TiO2 (titania) (space group #154) by PBE0 -> computed Eg^dir 5.900 eV; vs experiment: TiO2 (anatase, I41/amd): smallest direct gap = 3.98 eV (experiment quoted from earlier work)
zinc zirconium titanium oxide Zn2ZrTiO6 (space group #12) by PBE0 -> computed Eg^dir 4.881 eV
AlTaO4 (aluminium tantalate) (space group #115), at 3 GPa by HSE06@PBE -> computed Eg^dir 5.082 eV
Ta3NbO10 (space group Cm), -0.75% biaxial strain in the (100) plane by DFT (PBEsol) -> computed Eg^dir 2.069 eV
PbSi5C6 (space group #157) by GW (G₀W₀@PBE) -> computed Eg^dir 3.183 eV
HfO2 (hafnium dioxide) (space group #137) by GW (G₀W₀@PBEsol) -> computed Eg^dir 6.317 eV; vs experiment: HfO2 (monoclinic, P21/c): smallest direct gap = 5.61 eV (powder, 300 K, diffuse reflectance)
double perovskite strontium magnesium tungstate (space group #87), -2% biaxial strain in the (001) plane by PBE0 -> computed Eg^dir 5.249 eV; vs experiment: unstrained Sr2MgWO6 (I4/m): optical gap = 3.6 eV (onset of absorption, approximate)
Na4TeO5 (space group #2), +3.6% biaxial strain in the (001) plane by HSE06@PBE -> computed Eg^dir 3.780 eV
indium gallium aluminum oxide InGaAl2O6 (space group #8), +4.5% biaxial strain in the (010) plane by PBE0@PBE -> computed Eg^dir 4.574 eV
sodium tantalum niobium oxide Na2TaNbO6 (space group #146), +1.5% shear strain between [1-100] and [0001] by DFT (PBEsol) -> computed Eg^dir 4.314 eV
In2Ge2O5 (space group #164) by vdW-DF-cx -> computed Eg^dir 0.349 eV
2H-gallium(III) phosphide, -0.75% biaxial strain in the (0001) plane by HSE06@PBE -> computed Eg^dir 2.278 eV; vs experiment: GaP (P63mc): band gap = 2.19 eV (nanostructure, film, 10 K, photoluminescence excitation)